Simulation summary

[DFT (LDA)] rocksalt AlAs: density of states N(E) averaged over approximately EF ± 0.4 eV = 0.375 states/eV per atom
[DFT-PBEsol] ZnMn (No. 221), Ni_Mn defect, with 12.5% nickel: density of states N(E) averaged over approximately EF ± 0.4 eV = 0.614 states/eV per atom, spin polarization near the Fermi level = -44.98 %, cell spin magnetic moment = 19.17 Bohr magnetons, maximum spin magnetic moment on a single atom = 2.808 Bohr magnetons
[rSCAN] Si5GeN8 (No. 6), Va_Si[0] defect (site 3 of 5), 28-atom simulation cell: theoretical largest eigenvalue gap in the neighborhood of the Fermi level = 2.998 eV, theoretical HOMO-LUMO gap = 0.000 eV
[DFT (LDA)] AgNaCl2 (No. 156), Zn_Ag defect (site 2 of 3), on 1 of 9 sublattice sites (remark: doubtful: it includes the strain energy of another functional's geometry): substitution energy = 0.73 eV
[DFT-PBE] NbTiN2 (No. 187), (11-20) face, 8.7 Å slab: density of states N(E) averaged over approximately EF ± 0.2 eV = 0.658 states/eV per atom
[DFT (LDA)] NbTa2C3 (No. 164), (10-10) face, 8.2 Å slab (remark: doubtful: it includes the strain energy of another functional's geometry): surface energy σ = 3.94 J m-2
[DFT-PBE] TaNbN2 (Pmma), neutral N interstitial, 32-atom cell: maximum atomic displacement in the host lattice = 0.658 Å
[PET-OMat-S (machine-learned potential)] E-phase NiTiSi, (100) face, 9.2 Å slab: surface energy σ = 2.52 J m-2
[PBE+D3(BJ)] rock-salt KCl (Fm-3m), (001) surface, 9.4 Å film: IP = 6.21 eV [lab value: KCl (Fm-3m): ionisation energy 8.6 eV (slow-electron absorption)]
[DFT-PBEsol] rocksalt NaH: G_VRH = 20.39 GPa, VRH-averaged elastic modulus E = 47.72 GPa, C11 = 47.68 GPa, C12 = 12.31 GPa, C44 = 22.43 GPa, ν_VRH = 0.170
[DFT-PBE] alpha-PbO2-type GeO2 (Pbcn) (remark: doubtful: it includes the strain energy of another functional's geometry): formation energy per atom = -1.44 eV atom⁻¹ [lab value: GeO2 (phase not stated): formation enthalpy -580 kJ/mol (298 K)]
[DFT-PBEsol] InC (No. 225), In_i[0] defect, 32-atom supercell, In-rich conditions: defect formation enthalpy ΔHf = 3.56 eV
[DFT-r2SCAN] PtPdGe (No. 1), Si_Ge defect (site 1 of 3), on 1 of 9 sublattice sites: substitution energy = -0.66 eV
[DFT-r2SCAN] elpasolite ScNaCs2Cl6: theoretical largest eigenvalue gap in the neighborhood of the Fermi level = 4.512 eV, theoretical HOMO-LUMO gap = 4.512 eV
[GFN1-xTB (tight binding)] GeSi5C5Sn (No. 156), Va_Si[0] defect (site 3 of 5), 36-atom simulation cell: density of states N(E) averaged over approximately EF ± 0.4 eV = 0.229 states/eV per atom
[DFT-PBEsol] W3Ge2Si4 (C2/m): lowest ω_opt(Γ) (< 0 if imaginary) = 145.8 cm-1